DFT results

calcium lanthanum gallium silicide CaLaGaSi (No. 38), tin substituting for silicon (SnSi), 1 in 7 | hybrid DFT (HSE06) | electronic density of states near the Fermi level (within about 0.4 eV) 0.373 states/eV per atom
mercury zinc telluride Hg2ZnTe3 (No. 156), (11-20) slab, 4.5 Å film | DFT (r2SCAN) | IP 5.36 eV
lanthanum iridium gallium germanide LaIr2GaGe (No. 129), (100) slab, 6.3 Å film | r2SCAN+D3(BJ) (remark: doubtful: it includes the strain energy of another functional's geometry) | surface energy γ 1.74 J/m²
Cd8SeTe7 (No. 25) | SevenNet-0 (machine-learned potential) | θD from the mean sound velocity 138.9 K
potassium hafnium tantalum oxide K2HfTaO6 (No. 225), calcium substituting for potassium (CaK), 1 in 8 | PET-OMat-S (machine-learned potential) | substitution energy -4.02 eV
Zn2Ba2O2SeTe (No. 156), arsenic substituting for selenium (AsSe), 1 in 4 | DFT-PBEsol | substitution energy 2.14 eV
Mg-Pd-Cu compound Mg2Pd3Cu3 (No. 47), silver substituting for copper (AgCu) (next to 4 Cu, 4 Mg and 4 Pd), 1 in 12 | TM (remark: doubtful: it includes the strain energy of another functional's geometry) | substitution energy -0.08 eV
LuYCl2F4 (No. 139) | HSE06@PBE | calculated band gap 7.24 eV
Ti-Rh-Al compound TiRh6Al5 (No. 65) | DFT-PBEsol | electronic density of states near the Fermi level (within about 0.4 eV) 0.497 states/eV per atom
hafnium aluminum nitride Hf3AlN (No. 63), silicon substituting for aluminum (SiAl), 1 in 6 | hybrid DFT (HSE06) (remark: doubtful: it includes the strain energy of another functional's geometry) | substitution energy -0.80 eV
Sc2BiS (R-3m) | DFT (r2SCAN) | a-axis lattice constant 3.902 Å | c-axis lattice parameter 19.97 Å | ρ_calc 6.262 g/cc | ⟨dNN⟩ 2.731 Å | shortest interatomic distance 2.653 Å
CrP2 (chromium diphosphide) (No. 12) | DFT (r2SCAN) | a-axis lattice constant 8.130 Å | lattice constant b 3.007 Å | c-axis lattice parameter 7.059 Å | ρ_calc 5.037 g/cc | ⟨dNN⟩ 2.297 Å | lattice angle β of the conventional cell 119.5 degrees [measured: a = 8.213, b = 3.034, c = 7.098 Å (on the paper's own axes)]